According to MACE-MPA-0 (machine-learned potential), MnNiSi (P63/mmc) has a mean atomic volume of 12 Å^3/atom.
At the PBEsol level, Ca3STe2 (P-3m1) shows a mean atomic volume of 28 Å^3/atom.
When C4H4FN3O (P21/c) at ambient pressure is measured, the volume is 9.46 Å³/atom (150 K, diffraction). At the rVV10 level, monoclinic C4H4FN3O (#14) (at a pressure of 2 GPa) shows a mean atomic volume of 9 Å^3/atom.
According to HSE06, HfPdCdAl (F-43m) has a mean atomic volume of 18 Å^3/atom.
According to MACE-MPA-0 (machine-learned potential), orthorhombic Hf4CN (#65) has a mean atomic volume of 16 Å^3/atom.
According to PET-OMAD-S (machine-learned potential), Sr6IrO (P-31m) has a mean atomic volume of 39 Å^3/atom.
According to HSE06, orthorhombic Mg2AlSi2 (#71) has a mean atomic volume of 18 Å^3/atom.
According to rev-vdW-DF2, trigonal Ti3NbSe8 (#164) has a mean atomic volume of 21 Å^3/atom.
According to r2SCAN, hexagonal Mo2CrN (#194) has a mean atomic volume of 13 Å^3/atom.
At the rVV10 level, monoclinic ZrTaSnS6 (#8) shows a mean atomic volume of 23 Å^3/atom.
Measurements on ZnO (P63mc) find a volume of 11.90 Å³/atom (293 K, diffraction). According to PET-OMat-S+D3(BJ) (machine-learned potential), wurtzite ZnO has a mean atomic volume of 12 Å^3/atom.
At the MACE-MPA-0+D3(BJ) (machine-learned potential) level, monoclinic SnGa4Te7 (#7) shows a mean atomic volume of 33 Å^3/atom.
According to N12, Sc2InAl2N5 (P-1) has a mean atomic volume of 10 Å^3/atom.
According to PET-OMat-S (machine-learned potential), hexagonal ordered HfZrCSe0.5S0.5 (#187) (P-6m2 ordering, 37% unlike pairs) has a mean atomic volume of 16 Å^3/atom.
At the SevenNet-l3i5 (machine-learned potential) level, RbYIn2I6 (R3) (remark: doubtful: it relaxed to a cell whose proportions differ from the given one's by over 8%) shows a mean atomic volume of 56 Å^3/atom.
At the r2SCAN level, trigonal ordered Mg0.375Zn0.625S0.75Te0.25 (#156) shows a mean atomic volume of 23 Å^3/atom.